Relaxed structures from a DFT study of Er on C's site in C (Fd-3m)

They can include metastable forms, forms that only their symmetry keeps from distorting, and reference structures, such as a clean host or a free molecule. Many lattices were held, and may come from another functional.

A supercell with the defect (63 C and 1 Er atoms, charge +1), relaxed in r2SCAN:
64
Lattice="0 0 7.1222 0 -7.1222 0 7.1222 0 0" pbc="T T T"
Er 0.071 -6.677 0.445
C 3.998 -6.677 0.445
C 2.257 -4.878 0.437
C 0.457 -3.116 0.445
C 3.998 -3.116 0.445
C 5.751 -1.4 0.398
C 5.752 -4.832 0.491
C 2.257 -1.355 0.452
C 3.119 -5.782 1.341
C 1.345 -3.992 1.34
C 3.137 -2.238 1.323
C 6.689 -2.228 1.324
C 4.891 -0.43 1.32
C 4.858 -3.962 1.354
C 1.514 -0.574 1.464
C 6.437 -5.437 1.685
C 2.257 -6.685 2.244
C 3.989 -4.884 2.239
C 2.234 -3.11 2.226
C 5.784 -3.089 2.235
C 0.481 -1.348 2.238
C 4.015 -1.33 2.22
C 5.751 -6.631 2.29
C 0.458 -4.819 2.304
C 1.345 -5.782 3.13
C 3.11 -4.001 3.121
C 1.337 -2.237 3.127
C 4.896 -2.216 3.106
C 3.137 -0.434 3.128
C 6.689 -0.434 3.118
C 4.858 -5.768 3.16
C 6.683 -3.954 3.168
C 0.457 -6.677 4.006
C 3.998 -6.677 4.006
C 2.234 -4.896 4.012
C 5.784 -4.887 4.033
C 0.461 -3.116 4.006
C 4.007 -3.116 4.006
C 2.234 -1.336 4
C 5.784 -1.346 3.979
C 6.683 -2.278 4.844
C 3.137 -5.799 4.884
C 6.689 -5.799 4.894
C 1.337 -3.995 4.885
C 4.896 -4.016 4.906
C 3.11 -2.231 4.891
C 1.345 -0.45 4.882
C 4.858 -0.464 4.852
C 5.752 -6.724 5.722
C 0.458 -1.414 5.708
C 2.257 -6.67 5.767
C 0.481 -4.884 5.774
C 4.015 -4.902 5.792
C 2.234 -3.122 5.786
C 5.784 -3.143 5.777
C 3.989 -1.349 5.773
C 6.437 -0.795 6.327
C 1.514 -5.659 6.548
C 4.891 -5.803 6.692
C 3.137 -3.994 6.688
C 6.689 -4.004 6.688
C 4.858 -2.27 6.658
C 1.345 -2.24 6.672
C 3.119 -0.451 6.671

A supercell with the defect (215 C and 1 Er atoms, charge +1), relaxed in r2SCAN:
216
Lattice="0 0 10.6834 0 -10.6834 0 10.6834 0 0" pbc="T T T"
Er 0.447 -10.244 0.048
C 4.016 -10.228 0.454
C 7.552 -10.249 0.453
C 5.791 -8.454 0.45
C 2.315 -8.366 0.46
C 9.329 -8.442 0.482
C 0.453 -6.665 0.453
C 7.556 -6.669 0.452
C 4.042 -6.639 0.453
C 2.227 -4.89 0.45
C 5.784 -4.897 0.451
C 9.341 -4.904 0.45
C 7.526 -3.155 0.453
C 0.432 -3.129 0.454
C 4.012 -3.125 0.452
C 2.239 -1.352 0.482
C 9.253 -1.428 0.46
C 5.777 -1.34 0.45
C 3.137 -9.338 1.347
C 6.671 -9.349 1.344
C 4.907 -7.558 1.343
C 1.342 -7.544 1.348
C 8.434 -7.547 1.34
C 3.122 -5.774 1.343
C 6.671 -5.784 1.34
C 10.235 -5.784 1.344
C 1.332 -4.01 1.344
C 4.897 -4.01 1.34
C 8.445 -4.02 1.343
C 10.225 -2.25 1.347
C 3.133 -2.246 1.339
C 6.661 -2.235 1.343
C 8.431 -0.455 1.347
C 4.897 -0.445 1.344
C 10.113 -9.226 1.508
C 1.457 -0.57 1.514
C 5.784 -10.239 2.234
C 4.016 -8.451 2.237
C 7.558 -8.458 2.236
C 2.23 -6.665 2.236
C 5.789 -6.674 2.234
C 9.345 -6.671 2.236
C 0.442 -4.897 2.234
C 4.007 -4.892 2.234
C 7.561 -4.902 2.234
C 2.223 -3.123 2.236
C 5.779 -3.12 2.234
C 9.338 -3.129 2.237
C 4.01 -1.336 2.236
C 7.552 -1.343 2.236
C 2.249 -10.247 2.267
C 9.32 -10.23 2.265
C 0.433 -8.433 2.265
C 0.451 -1.362 2.267
C 8.427 -9.357 3.148
C 1.336 -9.344 3.131
C 4.901 -9.346 3.127
C 3.118 -7.563 3.123
C 6.675 -7.566 3.123
C 10.244 -7.54 3.148
C 1.335 -5.78 3.127
C 4.896 -5.785 3.121
C 8.453 -5.788 3.123
C 3.114 -4.006 3.123
C 6.672 -4.009 3.121
C 10.232 -4.014 3.127
C 1.323 -2.255 3.148
C 4.893 -2.228 3.123
C 8.45 -2.231 3.123
C 3.142 -0.436 3.148
C 6.667 -0.448 3.127
C 10.231 -0.45 3.131
C 0.442 -10.239 4.014
C 4.02 -10.239 4.025
C 7.549 -10.239 4.024
C 2.227 -8.455 4.014
C 5.788 -8.456 4.012
C 9.343 -8.456 4.018
C 0.443 -6.662 4.024
C 4.008 -6.674 4.01
C 7.566 -6.679 4.011
C 2.226 -4.893 4.012
C 5.784 -4.897 4.011
C 9.342 -4.901 4.012
C 0.442 -3.133 4.025
C 4.002 -3.115 4.011
C 7.56 -3.121 4.01
C 2.225 -1.338 4.019
C 5.78 -1.339 4.012
C 9.341 -1.34 4.014
C 3.12 -9.344 4.901
C 6.671 -9.35 4.906
C 10.235 -9.348 4.901
C 1.337 -7.561 4.901
C 4.899 -7.564 4.897
C 8.455 -7.569 4.903
C 3.117 -5.782 4.897
C 6.675 -5.788 4.899
C 10.237 -5.784 4.906
C 1.331 -4.011 4.906
C 4.892 -4.006 4.899
C 8.451 -4.012 4.897
C 3.112 -2.225 4.902
C 6.669 -2.23 4.897
C 10.231 -2.234 4.901
C 1.333 -0.446 4.901
C 4.898 -0.444 4.906
C 8.447 -0.45 4.901
C 2.226 -10.237 5.786
C 5.785 -10.239 5.786
C 9.342 -10.241 5.786
C 0.445 -8.455 5.786
C 4.013 -8.452 5.783
C 7.566 -8.458 5.79
C 2.229 -6.668 5.783
C 5.788 -6.676 5.788
C 9.345 -6.68 5.79
C 0.443 -4.898 5.786
C 4.005 -4.893 5.788
C 7.563 -4.901 5.788
C 2.223 -3.115 5.79
C 5.78 -3.118 5.788
C 9.339 -3.126 5.783
C 0.44 -1.34 5.786
C 4.002 -1.337 5.79
C 7.555 -1.342 5.783
C 8.453 -9.353 6.677
C 1.34 -9.341 6.668
C 4.907 -9.344 6.668
C 3.127 -7.554 6.663
C 6.681 -7.568 6.678
C 10.24 -7.567 6.677
C 1.337 -5.774 6.668
C 4.898 -5.783 6.675
C 8.455 -5.794 6.678
C 3.113 -4 6.678
C 6.669 -4.011 6.675
C 10.231 -4.02 6.668
C 1.328 -2.228 6.677
C 4.887 -2.226 6.678
C 8.441 -2.24 6.663
C 6.661 -0.45 6.668
C 10.228 -0.453 6.668
C 3.115 -0.441 6.677
C 4.027 -10.234 7.546
C 7.542 -10.244 7.547
C 2.244 -8.438 7.539
C 0.447 -6.655 7.547
C 0.438 -3.14 7.546
C 9.325 -1.357 7.539
C 0.443 -10.239 7.553
C 5.794 -8.454 7.563
C 9.347 -8.461 7.572
C 4.013 -6.668 7.564
C 7.568 -6.682 7.569
C 2.227 -4.888 7.563
C 5.784 -4.897 7.568
C 9.341 -4.907 7.563
C 4 -3.113 7.569
C 7.555 -3.127 7.563
C 2.221 -1.334 7.572
C 5.775 -1.34 7.563
C 10.25 -9.363 8.447
C 3.173 -9.319 8.406
C 1.362 -7.508 8.406
C 10.205 -2.286 8.406
C 8.395 -0.475 8.406
C 1.319 -0.432 8.445
C 6.673 -9.35 8.456
C 4.915 -7.554 8.45
C 8.46 -7.574 8.465
C 3.127 -5.765 8.45
C 6.677 -5.79 8.458
C 10.237 -5.786 8.456
C 1.331 -4.008 8.456
C 4.89 -4.004 8.458
C 8.441 -4.029 8.45
C 3.107 -2.221 8.465
C 6.652 -2.24 8.45
C 4.895 -0.444 8.456
C 9.268 -10.292 9.309
C 2.302 -10.185 9.307
C 5.784 -10.239 9.348
C 0.495 -8.381 9.309
C 4.045 -8.431 9.338
C 5.795 -6.671 9.347
C 2.25 -6.636 9.338
C 0.442 -4.897 9.348
C 4.01 -4.886 9.347
C 7.558 -4.908 9.347
C 9.318 -3.158 9.338
C 5.773 -3.123 9.347
C 0.388 -1.415 9.307
C 7.523 -1.363 9.338
C 7.567 -8.463 9.351
C 9.35 -6.68 9.351
C 2.218 -3.115 9.351
C 4.001 -1.331 9.351
C 1.694 -8.987 10.002
C 9.873 -0.807 10.001
C 4.907 -9.34 10.239
C 6.678 -7.566 10.243
C 3.19 -7.491 10.234
C 1.341 -5.774 10.239
C 4.911 -5.77 10.24
C 8.453 -5.791 10.243
C 3.115 -4.003 10.243
C 6.657 -4.024 10.24
C 10.227 -4.02 10.239
C 8.378 -2.303 10.234
C 4.889 -2.228 10.243
C 6.661 -0.454 10.239
C 8.441 -9.364 10.251
C 10.251 -7.554 10.251
C 1.316 -2.241 10.251
C 3.128 -0.429 10.251

A supercell with the defect (63 C and 1 Er atoms, charge +1), relaxed in HSE06 with r2SCAN's correction to the forces for the k-mesh:
64
Lattice="0 0 7.0868 0 -7.0868 0 7.0868 0 0" pbc="T T T"
Er 0.042 -6.645 0.442
C 3.976 -6.645 0.442
C 2.245 -4.853 0.436
C 0.454 -3.101 0.442
C 3.977 -3.101 0.442
C 5.72 -1.396 0.398
C 2.245 -1.349 0.448
C 5.72 -4.806 0.487
C 3.101 -5.751 1.336
C 1.338 -3.971 1.334
C 4.831 -3.941 1.35
C 3.118 -2.225 1.318
C 6.654 -2.216 1.318
C 4.864 -0.427 1.314
C 1.497 -0.563 1.45
C 6.403 -5.405 1.681
C 2.245 -6.65 2.233
C 3.969 -4.86 2.227
C 2.223 -3.094 2.214
C 5.755 -3.075 2.223
C 0.476 -1.341 2.225
C 3.993 -1.324 2.208
C 5.72 -6.6 2.281
C 0.461 -4.793 2.294
C 1.338 -5.753 3.116
C 4.831 -5.737 3.146
C 3.092 -3.98 3.107
C 1.328 -2.224 3.112
C 4.869 -2.205 3.092
C 3.118 -0.43 3.112
C 6.654 -0.431 3.103
C 6.648 -3.934 3.153
C 0.454 -6.645 3.985
C 3.977 -6.645 3.985
C 2.223 -4.872 3.993
C 5.755 -4.863 4.012
C 0.459 -3.101 3.985
C 3.987 -3.101 3.985
C 2.223 -1.33 3.978
C 5.755 -1.339 3.959
C 6.648 -2.266 4.821
C 4.831 -0.462 4.828
C 3.118 -5.769 4.862
C 6.654 -5.768 4.871
C 1.328 -3.975 4.863
C 4.869 -3.995 4.882
C 3.092 -2.219 4.867
C 1.338 -0.447 4.858
C 5.72 -6.689 5.69
C 2.245 -6.639 5.738
C 0.476 -4.861 5.745
C 5.755 -3.127 5.748
C 0.461 -1.409 5.677
C 3.969 -1.343 5.744
C 3.993 -4.879 5.763
C 2.223 -3.109 5.757
C 6.403 -0.794 6.293
C 1.497 -5.637 6.524
C 4.831 -2.259 6.625
C 1.338 -2.228 6.64
C 3.101 -0.448 6.639
C 4.864 -5.772 6.66
C 3.118 -3.974 6.657
C 6.654 -3.983 6.656

A supercell with the defect (63 C and 1 Er atoms, charge +1), relaxed in PBEsol with r2SCAN's correction to the forces for the k-mesh:
64
Lattice="0 0 7.1099 0 -7.1099 0 7.1099 0 0" pbc="T T T"
C 3.992 -6.661 0.441
C 2.23 -4.882 0.436
C 0.453 -3.109 0.438
C 3.988 -3.121 0.44
C 5.726 -1.398 0.386
C 2.257 -1.343 0.446
Er 0.094 -6.791 0.543
C 5.765 -4.844 0.466
C 3.114 -5.766 1.339
C 1.338 -3.984 1.338
C 3.133 -2.237 1.328
C 6.676 -2.217 1.312
C 4.877 -0.425 1.318
C 4.86 -3.963 1.352
C 1.581 -0.593 1.525
C 6.426 -5.426 1.669
C 3.985 -4.874 2.233
C 2.229 -3.107 2.221
C 5.779 -3.082 2.226
C 0.482 -1.344 2.243
C 4.011 -1.326 2.218
C 2.276 -6.658 2.263
C 5.727 -6.61 2.292
C 0.457 -4.806 2.295
C 1.341 -5.763 3.129
C 3.104 -3.991 3.116
C 1.336 -2.235 3.127
C 4.886 -2.21 3.101
C 3.142 -0.432 3.139
C 6.672 -0.422 3.116
C 4.841 -5.757 3.159
C 6.67 -3.941 3.159
C 0.453 -6.658 3.999
C 3.99 -6.659 4.009
C 2.23 -4.882 4.009
C 5.77 -4.873 4.018
C 0.458 -3.107 4
C 3.999 -3.108 3.997
C 2.231 -1.333 3.996
C 5.773 -1.339 3.971
C 6.665 -2.265 4.836
C 4.848 -0.457 4.846
C 3.123 -5.783 4.885
C 6.669 -5.774 4.881
C 1.33 -3.982 4.881
C 4.882 -4.004 4.896
C 3.101 -2.224 4.885
C 1.339 -0.444 4.873
C 5.741 -6.689 5.709
C 0.452 -1.398 5.695
C 2.243 -6.655 5.755
C 0.468 -4.874 5.758
C 4.003 -4.892 5.783
C 2.226 -3.113 5.777
C 5.771 -3.134 5.763
C 3.98 -1.344 5.762
C 6.402 -0.768 6.293
C 1.452 -5.679 6.547
C 4.84 -2.268 6.644
C 4.888 -5.789 6.676
C 3.116 -3.995 6.678
C 6.676 -3.995 6.665
C 1.333 -2.225 6.662
C 3.111 -0.44 6.657
